Simulation summary

HfNb3O8 (space group R-3m), +2% (0001) biaxial strain; DFT (PBEsol); volume: 10.3 Å3/atom
Heusler MnFe2Si, +2% (001) biaxial strain; DFT (PBEsol); volume: 10.6 Å3/atom [observed: unstrained MnFe2Si (Fm-3m): volume = 10.92 Å³/atom (diffraction)]
NbCo2Sn (space group Fm-3m); MACE-MPA-0 (machine-learned potential); volume: 14.5 Å3/atom [observed: volume = 14.56 Å³/atom (diffraction)]
As3Se3O (space group P63/m); SevenNet-0 (machine-learned potential) (remark: doubtful: it relaxed to a cell whose proportions differ from the given one's by over 8%); volume: 24.5 Å3/atom